{"formula": "AgGaS2", "sg": "Cc", "case": "on the lattice of AuGaS2", "xc": "HSE06", "calculated energy band gap [eV]": 2.28, "expt.": "unstrained AgGaS2 (I-42d): band gap 2.73 eV"}
{"formula": "rhombohedral Bi2Te3", "sg": "R-3m", "case": "+3% uniaxial strain along [11-20]", "xc": "HSE06+D3(BJ)", "calculated energy band gap [eV]": 0.46, "expt.": "unstrained Bi2Te3 (R-3m): band gap 0.15 eV (300 K)"}